Simulation summary

crystal, space group, functional, result, lab value
LiCaAuSn, F-43m, DFT-PBE, ρ_calc 7.19 g cm⁻³; E_hull (compound itself excluded from the hull) 17 meV atom⁻¹; E_coh 3.05 eV/atom; density of states at the Fermi level 0.14 per eV per atom, -
BaNi2(PO4)2, R-3, DFT-PBE, largest local moment 1.58 μB; saturation magnetisation μ_0M_s 0.00 T; ferromagnetic stabilization energy relative to the lowest competing magnetic order -18 meV per magnetic atom, "ordered moment 2 μB (for Ni, 4.2 K, neutron diffraction)"